First-principles data

Formula & Symmetry & Case & Functional & Result & observed \\
\hline
orthorhombic MgHg2Se3 & Cmc2_1, No. 36 & - & LDA & heat of formation -0.5 eV atom⁻¹ & - \\
L12 CrPt3 & - & under biaxial strain of +0.75% in the (001) plane & LAK & magnetization M 0.8 μB per atom & unstrained CrPt3 (Cu3Au type, Pm-3m): saturation moment per atom = 0.545 μB (0 K, ordered state) \\
cubic Mn2CoGe & F-43m, No. 216 & under biaxial strain of -1% in the (001) plane & PBEsol & magnetization M 0.8 μB per atom & unstrained Mn2CoGe (F-43m): saturation moment per atom = 0.7475 μB (polycrystal, 5 K, SQUID) \\
Ca2CuZn3 & R-3m & - & vdW-DF-C09 & heat of formation -0.2 eV atom⁻¹ & - \\